Simulation summary

At the rVV10 level, Nb2CN in P3m1 shows a density of states within about 0.4 eV of the Fermi level of 0.400 states/eV per atom.
At the HISS level, Mg4Ag3Ge in R-3m shows a density of states within about 0.4 eV of the Fermi level of 0.228 states/eV per atom.
According to HSE06 hybrid DFT, Fe2ZnAl in P4/mmm has a density of states within about 0.4 eV of the Fermi level of 0.322 states/eV per atom, a spin polarisation near the Fermi level of -35.11 % and a largest spin moment on one atom of 3.035 μB.
According to DFT (PBEsol), a substitutional phosphorus impurity at the oxygen site (next to 2 Cu and 1 V) in V2Cu2MgO8 in C2/m (1-in-16 replacement) (remark: not the ground state) has a density of states within about 0.4 eV of the Fermi level of 0.197 states/eV per atom, a spin polarisation near the Fermi level of -37.89 %, a net spin moment of the cell of 1 μB and a largest spin moment on one atom of 0.329 μB.
According to r2SCAN meta-GGA, a substitutional silicon impurity at the gallium site (site 1 of 2) in GaMg3 in R-3m (1-in-8 replacement) has a density of states within about 0.4 eV of the Fermi level of 0.353 states/eV per atom.
According to DFT (PBEsol), a neutral rhodium vacancy defect in In2ZnNiRh4 in P4/mmm (periodic cell with 32 atoms) has a density of states within about 0.4 eV of the Fermi level of 0.785 states/eV per atom, a spin polarisation near the Fermi level of -31.16 %, a net spin moment of the cell of 6.218 μB and a largest spin moment on one atom of 0.830 μB.
At the OFR2 level, spinel Rh2FeS4 shows a density of states within about 0.4 eV of the Fermi level of 0.628 states/eV per atom.
According to AM05, a neutral manganese vacancy defect in MnTa3 in Pm-3n (periodic cell with 32 atoms) has a density of states within about 0.4 eV of the Fermi level of 1.028 states/eV per atom.
According to r2SCAN meta-GGA, a neutral tellurium vacancy defect (3-fold site) in AlCr4Te8 in F-43m (periodic cell with 26 atoms) has a density of states within about 0.4 eV of the Fermi level of 0.264 states/eV per atom, a spin polarisation near the Fermi level of 60.83 %, a net spin moment of the cell of 24.03 μB and a largest spin moment on one atom of 3.494 μB.
At the HSE06 hybrid DFT level, a substitutional cadmium impurity at the niobium site in D022 Pd3Nb (1-in-9 replacement) shows a density of states within about 0.4 eV of the Fermi level of 0.347 states/eV per atom.
According to MS-PBEl, rhombohedral lanthanum orthoferrite in R-3c has a density of states within about 0.4 eV of the Fermi level of 0.326 states/eV per atom, a spin polarisation near the Fermi level of -35.24 % and a largest spin moment on one atom of 3.907 μB. Experimentally, LaFeO3 (orthorhombic perovskite, Pnma) has an ordered moment of 3.9 μB (for Fe).
At the DFT (PBEsol) level, a substitutional hafnium impurity at the titanium site in AlTi2Sr3O9 in P-3m1 (1-in-6 replacement) shows a density of states within about 0.4 eV of the Fermi level of 0.387 states/eV per atom.
According to r2SCAN meta-GGA, Ta2CoIrGe2 in Pmc21 has a density of states within about 0.4 eV of the Fermi level of 0.387 states/eV per atom and an energy of mixing from TaCoGe and TaIrGe in the Pnma structure of -2.578 meV/atom.
At the r2SCAN+SOC level, InGeGaTe3 in Fmm2 shows a density of states within about 0.4 eV of the Fermi level of 0.334 states/eV per atom.
At the HSE06 hybrid DFT level, a neutral gold-on-bismuth antisite (next to 4 Au, 3 Bi and 3 In) in BiInAu in P3m1 (periodic cell with 36 atoms) shows a density of states within about 0.4 eV of the Fermi level of 0.341 states/eV per atom.
At the DFT (PBEsol) level, a neutral titanium-on-copper antisite in Al2CuNiIr2Ti2 in P-4m2 (periodic cell with 32 atoms) shows a density of states within about 0.4 eV of the Fermi level of 0.721 states/eV per atom, a spin polarisation near the Fermi level of -0.69 %, a net spin moment of the cell of 0.675 μB and a largest spin moment on one atom of 0.283 μB.
At the r2SCAN-L level, a neutral gold-on-aluminum antisite (site 1 of 4) in Al8Au4CaSi in P4mm (periodic cell with 28 atoms) shows a density of states within about 0.4 eV of the Fermi level of 0.287 states/eV per atom.
According to HSE06 hybrid DFT, Sn2ScLa9 in P4/mmm has a density of states within about 0.4 eV of the Fermi level of 1.070 states/eV per atom.
According to TASK, AuTa4SiC2 in P-6m2 has a density of states within about 0.4 eV of the Fermi level of 0.365 states/eV per atom.
At the DFT (PBEsol) level, a neutral Ag-on-In antisite (next to 3 Ag and 6 In) in Au3Ag3In2 in P3m1 (32-atom cell) shows a density of states within about 0.4 eV of the Fermi level of 0.306 states/eV per atom.
According to vdW-DF-cx, a substitutional aluminum impurity at the tin site (site 2 of 3) in Sn3SbBi3 in P-1 (x_Al = 8.33%) has a density of states within about 0.4 eV of the Fermi level of 0.535 states/eV per atom.
At the vdW-DF-C09 level, Co5FeMn6 in Immm shows a density of states within about 0.4 eV of the Fermi level of 0.983 states/eV per atom, a spin polarisation near the Fermi level of 69.52 % and a largest spin moment on one atom of 2.600 μB.
At the r2SCAN+D3(BJ)-ATM level, a neutral zirconium-on-titanium antisite in Ti2Zr3N5 in I4/mmm (periodic cell with 50 atoms) shows a density of states within about 0.4 eV of the Fermi level of 0.390 states/eV per atom.
At the DFT (PBEsol) level, a substitutional rubidium impurity at the cesium site in MoCs2Cl4Br2 in I4/mmm (1-in-8 replacement) shows a density of states within about 0.4 eV of the Fermi level of 0.426 states/eV per atom, a spin polarisation near the Fermi level of 99.56 %, a net spin moment of the cell of 8 μB and a largest spin moment on one atom of 1.424 μB.
At the r2SCAN meta-GGA level, Co3Yb in R-3m (remark: 4f moments left out) shows a density of states within about 0.4 eV of the Fermi level of 0.786 states/eV per atom, a spin polarisation near the Fermi level of -69.74 % and a largest spin moment on one atom of 1.876 μB.
At the HSE06 hybrid DFT level, Ga2Y8InMg5 in P4/mmm (middle dopant pair) shows a density of states within about 0.4 eV of the Fermi level of 0.608 states/eV per atom.
At the HSE06 hybrid DFT level, Y4ZnGa3 in Pmm2 shows a density of states within about 0.4 eV of the Fermi level of 0.630 states/eV per atom.
According to SCAN+rVV10, Pd2WHfSi2 in Pmn2_1 has a density of states within about 0.4 eV of the Fermi level of 0.426 states/eV per atom.
At the r2SCAN meta-GGA level, a substitutional cadmium impurity at the aluminum site in Al2ZnTi5 in C2/m (1-in-8 replacement) shows a density of states within about 0.4 eV of the Fermi level of 0.954 states/eV per atom.
At the DFT-LDA level, a neutral Mo vacancy (site 3 of 3) in TaMo3Se7Te in P3m1 (36-atom cell) shows a density of states within about 0.4 eV of the Fermi level of 0.460 states/eV per atom.
At the DFT (PBEsol) level, a substitutional iron impurity at the iridium site (next to 3 Al and 6 Th) in AlIrTh in P31m (1-in-9 replacement) shows a density of states within about 0.4 eV of the Fermi level of 0.685 states/eV per atom.
According to DFT (PBEsol), Ga4Fe4Y3 in I-42m has a density of states within about 0.4 eV of the Fermi level of 0.975 states/eV per atom, a spin polarisation near the Fermi level of -24.56 % and a largest spin moment on one atom of 1.089 μB.